{"compound": "Hf2ZrWC4", "space_group": "C2/m", "system": "-1.5% biaxial strain in the (100) plane", "method": "LAK", "computed band gap [eV]": 0.00}
{"compound": "cubic PbTiO3", "space_group": "Pm-3m", "method": "SCAN", "V/N [Å3/atom]": 12.1, "experimental value": "PbTiO3 (P4mm): volume 12.67 Å³/atom (158 K, diffraction)"}
{"compound": "HfTi₂VO₈", "space_group": "Pm", "method": "DFT-PBEsol", "maximum local spin moment [μ_B]": 0.733}
{"compound": "PtAu", "space_group": "P4/mmm", "method": "RPBE", "V/N [Å3/atom]": 17.3}
{"compound": "Ti₅HfCN₅", "space_group": "P3m1", "method": "GFN1-xTB (tight binding)", "elastic constant C44 [GPa]": 110.2}
{"compound": "LuGa₃Te₄", "space_group": "I422", "method": "DFT-r2SCAN", "V/N [Å3/atom]": 26.5}
{"compound": "Sb₈Te₉", "space_group": "R-3m", "method": "PBE+D3(BJ)", "V/N [Å3/atom]": 31.3, "experimental value": "volume 31.85 Å³/atom (293 K, diffraction)"}
{"compound": "Pb2SSe", "space_group": "Amm2", "method": "HSE06@PBE", "computed min. direct gap [eV]": 1.329, "experimental value": "PbS0.5Se0.5 (alloy, Fm-3m): band gap 0.33 eV (300 K)"}
{"compound": "MgNi₂O₄", "space_group": "Fddd", "system": "using the MgMn₂O₄ cell parameters", "method": "DFT-PBE", "maximum local spin moment [μ_B]": 0.715}
{"compound": "ordered TaSi₀.₅Ge₀.₅", "space_group": "Pmmm", "system": "pressure: 3 GPa", "method": "DFT (LDA)", "D(E) averaged from about 0.2 eV below to about 0.2 eV above EF [states/eV per atom]": 0.397, "mean carrier speed at the Fermi energy [10⁵ m/s]": 8.398}
{"compound": "Co₅Pd₃", "space_group": "P-6m2", "system": "under uniaxial strain of +0.5% in the [0001] direction", "method": "DFT-PBE", "avg. transverse strain εT [%]": -0.132}
{"compound": "NbMoS₂Se₂", "space_group": "P-6m2", "system": "biaxial ε∥ = +3%, (0001) plane", "method": "rev-vdW-DF2", "D(E) averaged from about 0.2 eV below to about 0.2 eV above EF [states/eV per atom]": 0.533, "energy relative to the unstrained structure [meV atom⁻¹]": 22.53, "average in-plane stress (tensile positive) [GPa]": 5.951}